Compound, Space group, System, Method, Remark, Result, expt.
cesium rubidium silver phosphide CsRbAgP, P2_1/m, -, DFT-HSE06, -, calculated minimum direct band gap 1.731 eV; harmonic mean of the directional hole effective masses 1.580 mₑ, -
YAlCO, R-3m, -1.6% [11-20] uniaxial strain, DFT-HSE06, -, calculated bandgap energy 1.17 eV, -
magnesium scandium sulfide MgScS2, R-3m, -, HSE12s, -, Debye temperature ΘD from the average sound velocity 553.1 K, -
Ca8Cu intermetallic, Fm-3m, -, SG4, -, bulk modulus B 20 GPa, -
Sr2OsRhO6, R-3, -, TPSS, -, density of states within about 0.2 eV of the Fermi energy 0.157 states/eV per atom; electron spin polarization in an energy window around EF 36.46 %; maximum atom-resolved spin moment 1.786 Bohr magnetons, -
C6H2Br2N2O, P2_12_12_1, -, r2SCAN+D3(BJ)-ATM, -, atomic volume 14.2 Å^3/atom, "volume = 13.87 Å³/atom (200 K, diffraction)"
cobalt platinum fluoride CoPtF6, P-31c, -, MACE-MPA-0 (machine-learned potential), without LO-TO splitting, highest-frequency Γ mode without LO–TO splitting 569 cm⁻¹, -
Ir3PtCu2, P4mm, -, SevenNet-l3i5 (machine-learned potential), -, lowest zone-center optical phonon frequency (negative if imaginary) 50.42 cm⁻¹, -
AlBN2, Pmma, -, DFT (LDA), -, harmonic mean of the directional hole effective masses 1.748 mₑ, -
CuAgSi4P6, Cm, -, DFT-PBEsol, -, lattice parameter a 6.510 Å; unit cell dimension b 11.14 Å; c lattice constant 6.510 Å; theoretical density 3.534 g/cm3; average nearest-neighbor distance 2.244 Å; conventional unit cell angle β 110.8 degrees, -
ordered Mg0.5Hg0.5GeP2, I-4, +1.2% [001] uniaxial strain, DFT-r2SCAN, -, lowest photon energy hν with α ≥ 10 μm⁻¹ 2.108 eV; power reflection coefficient at 589 nm 40.25 %; refractive index at 589 nm 4.422; 589 nm extinction coefficient 0.456; refractive index at 193 nm 1.604; 193 nm extinction coefficient 2.334, -
NdHI2, R3m, -, RS-DDH, not the ground state, magnetization M 0.75 μ_B/atom, -
strontium zirconium oxide Sr2Zr3O8, C2/m, pressurized to 4 GPa, DFT-HSE06, -, first-shell Zr bond distance (max.) 2.209 Å; volumetric change -3.291 %, -
barium copper antimonide BaCu4Sb2, R-3m, -, DFT-HSE06, doubtful: it includes the strain energy of another functional's geometry, formation enthalpy -0.39 eV per atom, -
ordered Mg0.5Zn0.5O, Cm, +1.6% biaxial strain parallel to (001), DFT-r2SCAN, doubtful, harmonic mean of the directional hole effective masses 1.023 mₑ, -
W2VS4Se2, P3m1, no spin, SCAN+rVV10, -, calculated bandgap energy 0.00 eV, -
CdGaSiN3, Cc, on the lattice of ZnGaSiN3, DFT-r2SCAN, -, median energy of optical transitions 9.112 eV, -
CTe2, Pbcn, -2.4% biaxial strain in the (001) plane, HSE06+D3, -, calculated bandgap energy 1.36 eV, -
B4P3As, I-42m, -2% [001] uniaxial strain, GW (G0W0@HSE06), -, calculated minimum direct band gap 1.917 eV, -
CuAgPO3, Pc, -, DFT-PBEsol, doubtful, average high-frequency dielectric constant 5.089; direction-averaged n(0) 2.256, -
tungsten nickel silicide WNi2Si3, Pmc2_1, -1.5% biaxial strain parallel to (100), DFT-PBEsol, -, density of states within about 0.4 eV of the Fermi energy 0.227 states/eV per atom; strain-induced change in total energy 5.163 meV/atom; average in-plane stress (σxx + σyy)/2 (tensile > 0) -4.405 GPa, -
CS2, Pbcn, pressurized to 0.5 GPa, HISS, -, calculated bandgap energy 4.14 eV, -
Sc3Ga2Al3As8, Cmm2, -, DFT-PBEsol, -, atomic volume 24.7 Å^3/atom, -
Al4SbSe3, I4/mmm, -, MACE-MPA-0 (machine-learned potential), -, elastic constant C44 24.35 GPa; Poisson's ratio νH in the Hill approximation 0.266; longitudinal wave velocity of the polycrystalline aggregate 4.779 km/s; S-wave velocity of the polycrystalline material 2.699 km/s; Debye temperature ΘD from the average sound velocity 323.9 K, -